First-principles data

## ZrZn₇ (Fm3̄m)
HSE06 results
computed band gap: 0.00 eV

## RbZn₂BO₃Br₂ (R32)
PBEsol0 results
computed band gap: 5.98 eV
experimental value: optical gap 5.79 eV (UV absorption edge)

## CaMgSe2 (R-3m)
HSE06 results
computed band gap: 3.38 eV

## AgPF₄ (P4/mmm)
TPSSh results
computed band gap: 2.18 eV

## VPdPt₂ (P4/mmm)
PBEsol+DMFT results
computed band gap: 0.00 eV

## Zn2Ga2O5 (R3m), +1.5% biaxial strain in the (10-10) plane
LDA results
computed band gap: 0.99 eV

## InAu₂AsS₄ (P1), at 4 GPa
HSE06 results
computed band gap: 1.05 eV

## Ba₂CaSeO₆ (Fm3̄m)
HSE06 results
computed band gap: 4.48 eV